DFT results

Formula; Symmetry; System; experiment; Functional; Remark; Result
In5P2As3; Imm2, orthorhombic; +2% equibiaxial strain in (010), other strain components zero; -; GFN1-xTB (tight binding); without LO-TO splitting; highest zone-center phonon frequency 320 cm⁻¹
CeRhCd2In3; P-4m2; -; -; PBEsol; -; volume 22.5 Å³ per atom
K2GaBO4; F-43m, cubic; -; -; r²SCAN+SOC; doubtful; hole mass (harmonic mean over directions) 2.083 m_e
Mg3Zn2O5; R-3m; -2% uniaxial strain along [1-100]; -; rigid-ion Morse (force field); -; "energy relative to the unstrained cell 3.223 meV/atom; uniaxial stress, positive in tension -5.551 GPa"
InAlN2; Pna21, orthorhombic; -; -; PBE; -; energy relative to the Cm structure -61.58 meV/atom
HfNb3Si4; Pmmm, orthorhombic; external pressure of 8 GPa; -; PBE; -; density of states within about 0.2 eV of the Fermi level 0.472 states/eV per atom
CSi7; P3m1; -; -; GFN1-xTB (tight binding); -; volume 19.3 Å³ per atom
Cs2Ga2Br3Cl3; Fmm2, orthorhombic; -; -; PBEsol; -; formation energy -1.39 eV per atom
copper cobalt tin selenide; Fmm2, orthorhombic; uniaxially strained by -3% along [001]; unstrained Cu2CoSnSe4 (I-42m): volume = 22.72 Å³/atom (diffraction); PBEsol; -; volume 21.7 Å³ per atom
rutile FeF2; P42/mnm; +1.12% shear strain between [110] and [001]; -; HSE06; doubtful: the step to a band edge, which was taken from another method's bands, may not hold here; theoretical band gap 3.57 eV
ZrO2; P42/nmc; +2.4% biaxial strain in the (001) plane, other dimensions held; -; PBEsol; -; "mean distance to the nearest neighbour 2.096 Å; shortest distance from Zr to its first shell of neighbours 2.096 Å; longest distance from Zr to its first shell of neighbours 2.096 Å"
NaAgCl2; R-3m, rhombohedral; -; -; PW91; doubtful: it includes the strain energy of another functional's geometry; energy relative to the P3m1 order 1.743 meV/atom
Sc2InGaO6; P-3m1; +3% uniaxial strain along [11-20]; -; HSE06; -; theoretical band gap 3.51 eV
RbVFeO6; Imma, orthorhombic; -; -; vdW-DF-C09; doubtful; "density of states within about 0.4 eV of the Fermi level 0.473 states/eV per atom; spin polarisation near the Fermi level 37.35 %"
dirhodium trisulfide; R-3c, rhombohedral; external pressure of 6 GPa; Rh2S3 (Pbcn) at ambient pressure: volume = 15.54 Å³/atom (diffraction); r2SCAN; -; volume 15.8 Å³ per atom
ZrWC2; P-6m2; -; -; PBE; -; "elastic constant C13 147.9 GPa; elastic constant C33 597.9 GPa; elastic constant C44 107.3 GPa; Drude plasma energy (mean over directions) 3.376 eV; Drude plasma energy (in the basal plane) 2.797 eV; Drude plasma energy (along c) 4.307 eV"